r2SCAN meta-GGA gives a (10-12)-oriented surface of Hf1 N1 Zr4 [No. 194] a work function of 3.63 eV. r2SCAN meta-GGA gives Ge1 Ni2 [No. 194] a calculated band gap of 0.00 eV. r2SCAN+rVV10 gives the (101) surface of Cu2GeSeS2 [Imm2] a surface energy of 0.55 J/m². r2SCAN meta-GGA gives a (121)-oriented surface of Fe1 Ni4 [No. 87] an adsorption energy of F by r2SCAN of -0.694 eV. r2SCAN meta-GGA gives UCu4Si2 [Cmmm] a largest atomic moment of 2.28 μB, a magnetisation of 0.00 T, a size of the spin polarisation at Fermi level of 0.00 % and a lead of parallel spins over the best other order of -50 meV per magnetic atom. r2SCAN meta-GGA gives P3 Y1 Zr2 [No. 71] a volume of 19.7 Å³ per atom. r2SCAN meta-GGA predicts that a (110)-oriented surface of C-type Er2Si2O7 (remark: 4f levels left out) has a semilocal electron affinity of 1.86 eV and a semilocal ionisation energy of 7.30 eV. an estimate of Ce³⁺'s light (r2SCAN+U ΔSCF and a learned potential's force constants, scaled to measurement) gives F1 Lu1 O3 Se1 [No. 14] an estimated energy of Ce³⁺'s 5d-4f emission of 3.53 eV. r2SCAN meta-GGA predicts that Lu23 O48 Sb1 Sr12 [No. 8] has a net moment of 0.00 μB per atom. the study of a defect (r2SCAN, against HSE06's band edges) predicts that the H_i defect in Ag2 Ba1 S2 [No. 164] has a defect's formation energy in mid-gap, under the growth that favours it of 1.21 eV. r2SCAN meta-GGA predicts that Al3 Hf3 Ti2 [No. 193] has a shear modulus of 75 GPa and a Young's modulus of 187 GPa. vdW-DF-cx gives Sr2Bi2Se5 [P-3m1] a calculated band gap of 0.58 eV. r2SCAN meta-GGA predicts that Ga2 Hf1 [No. 141] has a calculated band gap of 0.00 eV. r2SCAN meta-GGA predicts that LaHf4N6 [C2/m] has a volume of 13.7 Å³ per atom. r2SCAN+rVV10 gives Si1 Sr1 [No. 71] an energy of formation of -0.52 eV per atom. As measured, Si1 Sr1 (Cmcm) has a formation enthalpy of -103.4 kJ/mol (powder, 298 K, Knudsen effusion mass spectrometry and weight loss). r2SCAN meta-GGA predicts that the Zn_i defect in Ta1 W1 [No. 227] (remark: sensitive to the k-mesh) has a binding energy of one added Zn atom of -6.76 eV and a voltage for one added Zn atom of -3.38 V.